Computed values

We ran r2SCAN on cubic LiTaOsSi (lithium tantalum osmium silicide) (F$\bar{4}$3m, #216) and found that its energy of formation is -0.52 eV per atom.
We ran r2SCAN+U on monoclinic Fe$_4$P$_3$O$_{12}$ (C2/c, #15) and found that its energy of formation is -2.16 eV per atom.
We ran r2SCAN on tetragonal Ca-Sc-In compound CaSc$_4$In$_5$ (P4/mmm, #123) and found that its energy of formation is -0.52 eV per atom.
When tetragonal La-Sc-Zn compound La$_4$ScZn (P4/mmm, #123) is calculated with r2SCAN, the energy of formation is -0.08 eV per atom.
When orthorhombic Ce-Pb-Sn compound Ce$_3$PbSn$_6$ (Cmmm, #65) is calculated with r2SCAN, the energy of formation is -0.61 eV per atom.
When cubic Y-Ga compound YGa (Pm$\bar{3}$m, #221) is calculated with r2SCAN, the energy of formation is -0.65 eV per atom. Experimentally, YGa (Cmcm) has a formation enthalpy of -140 kJ/mol (powder, high-temperature direct synthesis calorimetry).
We ran r2SCAN on La12Co2Ir5 (C2/m) and found that its energy of formation is -0.49 eV per atom.
We ran r2SCAN+rVV10 on tetragonal BaU$_2$Te$_5$ (barium uranium telluride) (I4/mcm, #140) and found that its energy of formation is -1.29 eV per atom.
When orthorhombic silver bismuthate (Cmmm, #65) is calculated with r2SCAN, the energy of formation is -0.66 eV per atom.
When monoclinic indium(III) selenide (C2/m, #12) is calculated with r2SCAN+rVV10, the energy of formation is -0.65 eV per atom. As measured, In2Se3 (phase not stated) has a formation enthalpy of -82 kcal/mol (298 K).
When triclinic Cu$_2$BaSiSeS$_3$ (P1, #1) is calculated with r2SCAN, the energy of formation is -1.03 eV per atom.
When triclinic C$_9$H$_{14}$Br$_5$Cu$_2$N (P$\bar{1}$, #2) is calculated with r2SCAN+rVV10, the energy of formation is -0.18 eV per atom.